Calculated properties

GGA-PBEsol predicts that In at the Ag position (10-fold site) in Ba₅Ag₃ (Fmmm, no. 69) (1 in every 12 substituted) has a substitution energy E_sub of -0.70 eV. r²SCAN gives La₄Y₂Sn₃N₂ (Imm2, no. 44) a mean shortest distance from Y to any other atom of 2.349 Å. r²SCAN gives Sr at the Ba position in Ba₂LaRuO₆ (P1̄, no. 2) (1 in every 6 substituted) (remark: not the ground state) a cell length a of 5.989 Å, a length of lattice vector b of 6.006 Å, a unit-cell edge length c of 6.048 Å, a mean dopant-site bond length (CN = 12) of 3.005 Å and a change in cell volume per atom of -1.000 %. r²SCAN gives the (001) surface of Mo3Al2C (P4132) (5.1 Å film) an average nearest-neighbor distance ⟨dNN⟩ of 2.232 Å, a vertical distance between the film's topmost and bottommost nuclei of 4.197 Å and a minimum nearest-neighbour distance of 2.008 Å. HSE predicts that a neutral As-on-Cu antisite (4-fold site) in La₂Cu₃AuAs₄ (P4̄m2, no. 115) (pure-element reservoirs, 40-atom supercell) (remark: doubtful: it includes the strain energy of another functional's geometry) has an energy of formation of 2.51 eV. r2SCAN+SOC predicts that a neutral Bi-on-Au antisite in AuSnBi (F4̄3m, no. 216) (pure-element reservoirs, 24-atom supercell) (remark: doubtful) has an energy of formation of 1.17 eV. r²SCAN predicts that Co substituting for Sn in cubic BaSnO3 (Pm-3m) (1 in 8) has a substitution energy E_sub of 3.63 eV. GGA-PBEsol predicts that Ga at the Mg position in MgAu₂F₈ (P2₁/c, no. 14) (1 in every 4 substituted) (remark: doubtful) has a total spin moment ms of the cell of 0.294 Bohr magnetons and a largest atomic spin magnetic moment of 0.027 Bohr magnetons. r²SCAN predicts that a neutral Ge-on-Ni antisite in LaNiRuGe2 (I-4m2) (25-atom cell) has an average outward relaxation of the first-neighbor shell around the defect of 0.222 Å and a maximum displacement of a host atom from its unrelaxed position of 0.239 Å. r²SCAN predicts that the (0001) surface of D024 TiPt3 (P63/mmc) (15.7 Å film) has an E_vac − EF of 5.27 eV. As measured, TiPt3 (Pm-3m) has a work function of 5.02 eV (single crystal, (111) face, ultraviolet photoelectron spectroscopy). HSE gives the (100) surface of Ag5Se2S (Imm2) (6.6 Å film) a N(E) within ~0.2 eV of EF of 0.249 states/eV per atom. GGA-PBEsol predicts that S at the Te position (4-fold site) in Nb₃Sb₂Te₅ (I4̄3m, no. 217) (1 in every 20 substituted) has a substitution energy E_sub of -0.06 eV. GGA-PBEsol predicts that the (112̄0) facet of V₂SiN₂S₂ (P6̄m2, no. 187) (d_slab = 7.5 Å) has an E_vac − EF of 5.42 eV. r2SCAN+rVV10 predicts that the (100) surface of Zr2Sn (P4/nmm) (4.1 Å film) has an E_vac − EF of 3.80 eV. GGA-PBEsol predicts that the (001) surface of NbSi (P213) (5.0 Å film) has a N(E) within ~0.2 eV of EF of 0.729 states/eV per atom. HSE predicts that O at the N position (site 3 of 6) in In₂Al₂N₃Sb (Pm, no. 6) (1 in every 12 substituted) (remark: doubtful: it includes the strain energy of another functional's geometry) has a substitution energy E_sub of -2.55 eV. GGA-PBEsol gives GaSO3H (P-1) (remark: doubtful) a hole eff. mass (directional harmonic avg.) of 3.469 m₀. HSE03+SOC gives the (11-20) surface of Cd2ZnS2Te (P3m1) (10.4 Å film) a calculated electronic band gap of 1.59 eV. HSE gives the neutral K vacancy in KInH (R3̄m, no. 166) (24-atom host supercell) (remark: doubtful) a total spin moment ms of the cell of 0.000 Bohr magnetons and a largest atomic spin magnetic moment of 0.000 Bohr magnetons. rVV10 gives Pt substituting for Pd (12-fold site) in La3Pd5Si (C2/m) (1 in 20) (remark: doubtful: it includes the strain energy of another functional's geometry) a substitution energy E_sub of -0.48 eV. SevenNet-0+D3(BJ) (machine-learned potential) predicts that RbKZnGe (Amm2, no. 38) has an average volume per atom of 31.5 Å^3/atom. r²SCAN gives B at the Si position (3-fold site) in GeSi₂C₃ (Cm, no. 8) (1 in every 12 substituted) a calculated maximum gap around the Fermi energy of 0.489 eV and a calculated ε(lowest unoccupied) − ε(highest occupied) of 0.000 eV. GGA-PBEsol gives the neutral Zn vacancy (site 3 of 3) in Y₂AgZn₄Al₃ (P4̄m2, no. 115) (30-atom host supercell) a N(E) within ~0.4 eV of EF of 0.472 states/eV per atom. PET-OMat-S (machine-learned potential) predicts that ScMnGe (I4/mmm) has a C44 of 57.78 GPa, a Poisson's ratio from the Hill-averaged bulk and shear moduli of 0.252, a vL (polycrystal) of 5.433 km s⁻¹, a transverse sound velocity vt of the polycrystalline aggregate of 3.127 km s⁻¹ and an elastic Debye temperature θD of 403.7 K. HSEsol gives the (100) facet of Ti₂RuCoSi₂ (Pmn2₁, no. 31) (d_slab = 7.6 Å) a calculated electronic band gap of 0.00 eV. HSE predicts that a neutral Se vacancy (site 2 of 2) in a sheet of Zr3S2Se4 (27-atom cell) has a valence band maximum below the vacuum level of 5.02 eV. r²SCAN gives the (0001) facet of Ta₂Mo₅ (R3̄m, no. 166) (d_slab = 19.3 Å) a N(E) within ~0.2 eV of EF of 0.570 states/eV per atom. r²SCAN predicts that a neutral As vacancy (4-fold site) in CsMg2Zn2As3 (P-4m2) (32-atom cell, from the pure elements) has an energy of formation of 2.66 eV. GGA-PBEsol gives the (001) facet of NaRuBi₂O₆ (P2₁/c, no. 14) (d_slab = 12.0 Å) (remark: not the ground state) a net magnetization of 0.27 μ_B/atom. r2SCAN+SOC predicts that Rh₃Sn₇ (Im3̄m, no. 229) has a N(E) within ~0.4 eV of EF of 0.354 states/eV per atom. r²SCAN gives the (010) facet of Ta₄TiC₅ (Immm, no. 71) (d_slab = 6.6 Å) an E_vac − EF of 3.44 eV. r²SCAN gives Au₆Cu (P4/mmm, no. 123) a cell length a of 3.969 Å and a unit-cell edge length c of 8.032 Å.